## Bi2Sn2Ca in R-3m
r²SCAN results
a-axis length: 4.540 angstrom
lattice parameter c: 27.43 angstrom
density: 7.075 g/cm³
avg. NN distance rNN: 3.093 angstrom
closest atom–atom distance: 3.044 angstrom

## HgMg2CdS3Se in Amm2
PET-OMat-S+D3(BJ) (machine-learned potential) results
volume: 24.7 Å³/atom

## Ni7Ru in Fm-3m, Pt_Ru, 1 of 4 replaced
r²SCAN results
a-axis length: 7.090 angstrom
⟨d⟩ from the doped site to its 12 NNs: 2.527 angstrom
atomic volume change ΔΩ/Ω0: 0.260 %

## HfZr4Zn in P4/mmm
optB88-vdW results
near-Fermi-level density of states (DOS, window half-width ≈ 0.2 eV): 1.315 states/eV per atom

## Zr3ScS in Pm-3m
MACE-MPA-0 (machine-learned potential) results
Voigt–Reuss–Hill shear modulus: 39.57 GPa
polycrystalline Young's modulus (Hill): 104.6 GPa
elastic stiffness coefficient c11: 198.8 GPa
elastic stiffness coefficient c12: 47.25 GPa
elastic stiffness coefficient c44: 24.82 GPa
Voigt-Reuss-Hill Poisson ratio ν_VRH: 0.322

## CuCNS in P63mc, Li substituting for Cu, 1 in 8
AM05 results
theoretical largest energy gap near the Fermi level: 2.200 eV
theoretical energy gap between occupied and unoccupied states: 2.200 eV
experiment: undoped CuCNS (P63mc): band gap = 3.6 eV

## Ge2TeSe in P4/mmm
rev-vdW-DF2 results
Voigt–Reuss–Hill shear modulus: 43.61 GPa
polycrystalline Young's modulus (Hill): 103.2 GPa
Voigt-Reuss-Hill Poisson ratio ν_VRH: 0.183

## Sc3FeC4 in Immm, (010) surface, 8.6 Å film
PBEsol+DMFT results
maximum long-time d-shell magnetic moment in the paramagnetic phase: 1.179 Bohr magnetons
largest instantaneous d-shell magnetic moment: 2.092 Bohr magnetons
QP mass enhancement: 1.603

## GaCuOS (001) in P21/c, thickness t = 14.7 Å
PBEsol results
theoretical energy gap: 0.65 eV

## MoW3 (100) in P4/nmm, thickness t = 4.7 Å
HSE06 results
work function Φ: 3.85 eV

## NiTi2P in P21/m
PBEsol+DMFT results
maximum long-time d-shell magnetic moment in the paramagnetic phase: 0.138 Bohr magnetons
largest instantaneous d-shell magnetic moment: 1.629 Bohr magnetons
QP mass enhancement: 1.202

## Ni5Co2Fe3 in P3m1, Zn_Co (next to 6 Co and 6 Ni), with 12.5% zinc
PBEsol results
near-Fermi-level density of states (DOS, window half-width ≈ 0.4 eV): 1.303 states/eV per atom
spin polarisation near the Fermi level: -31.99 %
total spin moment ms of the cell: 50.87 Bohr magnetons
largest on-site spin moment: 2.378 Bohr magnetons

## CrSb3Se6S2 in C2/m
r²SCAN+rVV10 results
mean interatomic distance between sulfur and its 3 nearest neighbouring atoms: 2.547 angstrom
mean interatomic distance between selenium and its 3 nearest neighbouring atoms: 2.686 angstrom

## CuIrB (010) in Fdd2, thickness t = 9.9 Å
HSE06 results
near-Fermi-level density of states (DOS, window half-width ≈ 0.2 eV): 0.202 states/eV per atom

## Pt4SrGe12 in Im-3, Si_Ge, with 8.33% silicon
HISS results
near-Fermi-level density of states (DOS, window half-width ≈ 0.4 eV): 0.367 states/eV per atom

## AlSr3O in Pm-3m
WC results
near-Fermi-level density of states (DOS, window half-width ≈ 0.4 eV): 0.700 states/eV per atom

## Zr2Hf3C2N3 in I4mm
PBEsol results
near-Fermi-level density of states (DOS, window half-width ≈ 0.2 eV): 0.246 states/eV per atom
Voigt–Reuss–Hill shear modulus: 190.9 GPa
polycrystalline Young's modulus (Hill): 461.8 GPa
elastic stiffness coefficient c11: 507.1 GPa
elastic stiffness coefficient c12: 179.2 GPa
elastic stiffness coefficient c13: 109.6 GPa

## ZnAlSiN3 in P1, Pb substituting for Al, 1 in 6
vdW-DF2 results
remark: doubtful: it includes the strain energy of another functional's geometry
substitution energy E_sub: 7.58 eV

## Pd2IrTe6 in P-31m, neutral V_Pd, 27-atom supercell
HSE06 results
near-Fermi-level density of states (DOS, window half-width ≈ 0.4 eV): 0.280 states/eV per atom

## Mg2SeTe in P4/mmm, Sb_Se, with 6.25% antimony
PBEsol results
total spin moment ms of the cell: 1 Bohr magnetons
largest on-site spin moment: 0.203 Bohr magnetons

## Zn7Cu2La3 in C2/m, Au_Cu, 1 of 6 replaced
HISS results
near-Fermi-level density of states (DOS, window half-width ≈ 0.4 eV): 0.486 states/eV per atom

## InKSe (001) in Cmcm, thickness t = 13.0 Å
HSE06 results
IP: 3.58 eV

## NaH (001) in Fm-3m, thickness t = 11.9 Å
PBEsol results
IP: 4.14 eV

## AgCuBa2F12 in C2/m
LDA results
remark: doubtful: it includes the strain energy of another functional's geometry
enthalpy of mixing ΔH_mix from the C2/m end members BaAgF6 and BaCuF6: 0.252 meV/atom